Within HISS, tetragonal Cd2SnSiP4 (I-4) (at the lattice parameters of Hg2SnSiP4) is found to have a calculated direct band gap of 2.409 eV.
Within RS-DDH, tetragonal ordered Rb0.5Li0.5Cl (P4/nmm) is found to have a calculated direct band gap of 8.374 eV.
Experiment gives unstrained Ag0.5Ga0.5Ge0.5Se2 (alloy, I-42d) a band gap of 1.85 eV (optical absorption). tetragonal AgGaGeSe4 (I-4) (-1.2% uniaxial deformation along [100]) was studied in DFT (r2SCAN), where its calculated direct band gap equals 1.637 eV.
Within hybrid DFT (HSE06), Ba4SbTe2Cl (I4/mmm) (on the lattice of Sr4SbTe2Cl) is found to have a calculated direct band gap of 0.653 eV.
Within hybrid DFT (HSE06), orthorhombic Sr2CdS3 (Immm) is found to have a calculated direct band gap of 3.057 eV.
orthorhombic Ca3MgO4 (Cmmm) (-1.6% uniaxial deformation along [001]) was studied in r2SCAN+D3(BJ), where its calculated direct band gap equals 4.485 eV.
rhombohedral ordered Ge2.5Si0.5N4 (R-3m) was studied in hybrid DFT (HSE06), where its calculated direct band gap equals 3.492 eV.
orthorhombic ordered Sc0.75Ga0.25N (Cmmm) was studied in r2SCAN+D3(BJ), where its calculated direct band gap equals 0.898 eV.
monoclinic Ca6S5Se (C2/m) (-2% uniaxial deformation along [100]) was studied in GW (G0W0@PBEsol), where its calculated direct band gap equals 4.478 eV.
trigonal TiSnS4 (P3m1) (-3% equibiaxial strain in (0001), other strain components zero) was studied in HSE06+D3(BJ), where its calculated direct band gap equals 1.272 eV.
Within hybrid DFT (HSE06), orthorhombic Cd3Zn2Se2Te3 (Imm2) ((010) biaxial strain, ε = +1%) is found to have a calculated direct band gap of 1.422 eV, an energy relative to the unstrained structure of 1.504 meV atom⁻¹ and a mean biaxial stress (tension positive) of 0.797 GPa.
In experiments on BaSi2 (Pnma), the smallest direct gap is 1.39 eV (film, 500 nm, 295 K, direct absorption edge from photocurrent spectrum). orthorhombic barium silicide (-2% uniaxial deformation along [010]) was studied in hybrid DFT (HSE06), where its calculated direct band gap equals 1.503 eV.
Within PBEsol+D3, RbZnP (P63/mmc) (on the lattice of KZnP) is found to have a calculated direct band gap of 1.102 eV.
hexagonal SrPdO3 (P63mc) was studied in DSH, where its calculated direct band gap equals 4.973 eV.
Within DFT (r2SCAN), tetragonal MgLi2SnTe4 (I-4) is found to have a calculated direct band gap of 1.766 eV.
LiYSe2 (I41/amd) was studied in HSEsol+SOC, where its calculated direct band gap equals 2.100 eV.
Within PBE0, tetragonal B4P2AsSb (P-4m2) (ε = -4.5% along [001], all other strain components zero) is found to have a calculated direct band gap of 2.053 eV.
Within HSE03, GeSi2C3 (Cm) (+2% biaxial strain in the (001) plane) is found to have a calculated direct band gap of 2.249 eV.
CsBrF6 (R-3m) (+0.75% biaxial strain in the (11-20) plane) was studied in HISS+SOC, where its calculated direct band gap equals 5.822 eV, its energy relative to the unstrained structure equals 0.109 meV atom⁻¹ and its mean biaxial stress (tension positive) equals 0.112 GPa.
LaBiAl2O6 (R3) was studied in CAM-B3LYP+SOC, where its calculated direct band gap equals 6.965 eV.
In experiments on InGa3N4 (alloy, P63mc), the band gap is 2.55 eV (film, 105 nm, 295 K, optical transmission). InGa3N4 (Amm2) (+2% biaxial strain in the (001) plane, other dimensions held) was studied in hybrid DFT (HSE06), where its calculated direct band gap equals 1.762 eV.
Within DFT (LDA), rhombohedral Y2CBr2 (R-3m) is found to have a calculated direct band gap of 0.814 eV.
Within PBE0, InSbS3 (Cmc21) (-1.2% uniaxial strain along [010]) is found to have a calculated direct band gap of 2.294 eV.
Within DFT (r2SCAN), tetragonal ordered Ga0.75Al0.25P (P-4m2) (+1.5% equibiaxial strain in (001), other strain components zero) is found to have a calculated direct band gap of 1.865 eV.